Computed values

formula	symmetry	system	method	remark	calculated minimum direct energy gap [eV]	experimental value
zirconium(IV) oxide	No. 137	-	HSE03	-	5.479	ZrO2 (tetragonal, P42/nmc): smallest direct gap = 5.87 eV (film, nanostructure, 5 nm layers in Al2O3 nanolaminate, Al2O3 absorption subtracted, optical transmission and reflection)
Rb₂Ca₂Cl₅Br	No. 65	using the Cs₂Ca₂Cl₅Br cell parameters	PBE0@PBE	-	6.703	-
tin(IV) oxide	No. 154	-	r2SCAN0	-	4.369	SnO2 (P42/mnm): band gap = 3.7 eV (n-type)
WMo₃SSe₇	-	2D sheet, -2% in-plane biaxial strain	HSE06@PBE	-	2.106	-
SnPb3S4	Cmmm	-	r²SCAN	doubtful: the gap is so narrow that the bands may be crossed or inverted	0.119	-
BaAl₂SnO₆	No. 155	-	HSE	-	1.676	-
spinel trigermanium tetranitride	-	-	HSE06@PBE	-	3.371	-
AuCuSc₂O₄	No. 187	under 9 GPa pressure	GGA-PBE	-	1.969	-
wurtzite carborundum	-	-	PBE0@PBE	-	5.739	SiC (cubic, F-43m): smallest direct gap = 6.0 eV (300 K)
trizirconium tetranitride	No. 227	-	SCAN	-	1.139	Zr3N4 (cubic Th3P4 type, I-43d): band gap = 1.6 eV (direct; spectroscopy combined with theory, soft X-ray spectroscopy)
AsTaO4	Cmmm	-	GW (G0W0@PBE)	-	2.157	-
antifluorite dilithium selenide	-	-	GW (G0W0@PBE)	-	5.129	-
gallium(III) antimonide	-	-	B3LYP	-	0.979	band gap = 0.67 eV (298 K)
AlB5N6	P-62m	at 1 GPa	GFN1-xTB (tight binding)	-	2.292	-
ZrSSe	No. 186	under 1 GPa pressure	r2SCAN+rVV10	doubtful: the gap is so narrow that the bands may be crossed or inverted	0.972	-
orthorhombic potassium metaniobate	-	starting from the Pm structure	HSE06@PBE	-	4.653	-
YScSi2O7	C2	+0.8% biaxial strain in the (100) plane	GGA-PBEsol	-	4.886	-
RbO4I	I41/a	-	HSE06@PBE	-	4.587	-
tungsten(IV) sulfide	No. 194	+3% (0001) biaxial strain, out-of-plane dimension fixed	DFT-LDA	-	1.487	unstrained WS2 (P63/mmc): smallest direct gap = 2.0 eV (300 K, A exciton transition energy, exciton binding not added)
CsYHgSe₃	No. 63	+1% (001) biaxial strain	DFT-LDA	-	1.347	unstrained CsYHgSe3 (Cmcm): band gap = 2.54 eV (single crystal, (001) face, single-crystal optical absorption)
B₂NP	No. 160	-2% (0001) biaxial strain	GFN1-xTB (tight binding)	-	1.660	-
Sn₅S₇Se₃	No. 156	P3m1 configuration, 20% heteroatomic pairs	PBE+D3(BJ)	-	1.151	-
ice VIII (H2O)	I41/amd	+1% biaxial strain in the (001) plane	GW (G0W0@PBE)	-	8.844	unstrained H2O (ice, P63/mmc): optical gap = 7.4 eV (ultraviolet absorption edge)
lithium metaniobate	No. 12	-	HSE06@PBE	-	5.722	LiNbO3 (R3c): smallest direct gap = 3.9 eV (single crystal, 298 K, direct transition)